AgSn₂ (space group No. 166)
functional: HSE06
remark: doubtful: it includes the strain energy of another functional's geometry
enthalpy of formation: 0.1 eV/atom

Cs2Cd2SSe2 (space group C2/m), +1% biaxial strain in the (100) plane
functional: HSE06
computed Eg: 2.3 eV

CsO₄Rb₂Re (space group No. 82), +0.8% biaxial strain in the (001) plane
functional: r2SCAN
strain perpendicular to the (001) plane: -1.315 %

body-centered cubic Mo, +1.6% biaxial strain in the (110) plane, other dimensions held
functional: PBEsol
bulk resistivity at room temperature: 6 μΩ·cm
experiment: unstrained Mo (bcc, Im-3m): resistivity 5 μΩ cm (298 K)

S₈SnVWZr (space group No. 2)
functional: SevenNet-l3i5 (machine-learned potential)
softest optical mode frequency at q = 0 (negative if unstable): -141.9 cm⁻¹

P₂Rh₂Sr (space group No. 139), on the lattice of BaRh2P2
functional: LDA
softest optical mode frequency at q = 0 (negative if unstable): 71.48 cm⁻¹

HfGe2 (space group Fddd)
functional: r2SCAN
softest optical mode frequency at q = 0 (negative if unstable): 95.27 cm⁻¹

ScAgO (space group P4/nmm)
functional: r2SCAN
V/N: 16 Å³/atom

Al₂Pd₉Sn (space group No. 164)
functional: HSE06
B0: 169 GPa

AlIn₂N₃ (space group No. 36)
functional: PBEsol
softest optical mode frequency at q = 0 (negative if unstable): 101.0 cm⁻¹
κl,avg (300 K): 47.62 W/(m K)
orientation-averaged phonon thermal conductivity at 300 K for isotopically pure material: 47.90 W/(m K)

BiLaO₄ (space group No. 88)
functional: r2SCAN
conduction-band effective mass: 0.48 m₀

Ni2GeO4 (space group Fd-3m), +2% biaxial strain in the (001) plane, other dimensions held
functional: PBEsol0
remark: without LO-TO splitting
highest phonon wavenumber at q = 0 (without LO–TO splitting): 750 cm⁻¹

Pt₂S₃Se₃Ti (space group No. 156), -1.5% biaxial strain in the (0001) plane
functional: r2SCAN+D3(BJ)
a-axis lattice constant: 3.527 Å
lattice constant c: 17.00 Å
calculated density: 6.988 g/cm^3
nearest-neighbor distance averaged over all atoms: 2.435 Å
minimum first-shell distance around S: 2.393 Å
distance from S to its farthest first-shell neighbor: 2.421 Å

InKO₂ (space group No. 166)
functional: WC
computed Eg: 2.2 eV

AlTa (space group No. 198), on the lattice of TaSn
functional: HSE06
density of states within about 0.2 eV of the Fermi energy: 0.675 states/eV per atom

HfO₃Sr (space group No. 63), +3% biaxial strain in the (010) plane
functional: DD-r2SCANH
computed direct gap Eg,dir: 6.396 eV
experiment: HfO3Sr (Pnma): band gap 6.1 eV (film, spectroscopic ellipsometry)

Pt₂S₂Se₄Ti (space group No. 156), -0.5% biaxial strain in the (0001) plane
functional: r2SCAN+D3(BJ)
density of states within about 0.2 eV of the Fermi energy: 0.195 states/eV per atom
E(ε) − E(0): 0.535 meV/atom
average in-plane stress (tensile positive): -0.846 GPa

GaSSc₂ (space group No. 12)
functional: r2SCAN
V/N: 19 Å³/atom

BC₂Ta₆Zr₃ (space group No. 12)
functional: PBEsol
V/N: 16 Å³/atom

Ge₂Ir₃Pd₃Si (space group No. 174)
functional: PBEsol
B0: 219 GPa

Al₄MgSr (space group No. 191), -1% uniaxial strain along [11-20]
functional: r2SCAN
density of states within about 0.2 eV of the Fermi energy: 0.470 states/eV per atom

K3Sc3Se2STe3 (space group Cm)
functional: HSE06
computed Eg: 1.7 eV

Ir2AgAuSn8 (space group I4/mmm)
functional: HSE06
V/N: 23 Å³/atom

RbSnS2F (space group P21/m)
functional: PBEsol
remark: without LO-TO splitting
highest phonon wavenumber at q = 0 (without LO–TO splitting): 415 cm⁻¹